Formula  Symmetry  Case  Functional  Theoretical lowest direct bandgap [eV]  experiment
C3H5N9  P-1, #2  +3% biaxial strain in the (001) plane  LDA  3.423  -
monoclinic Ba2BiO6Ta  -  +2% uniaxial strain along [100], other dimensions held  HSE06  3.619  Ba2BiO6Ta (R-3): band gap 3.2 eV (film, 40 nm, optical absorption)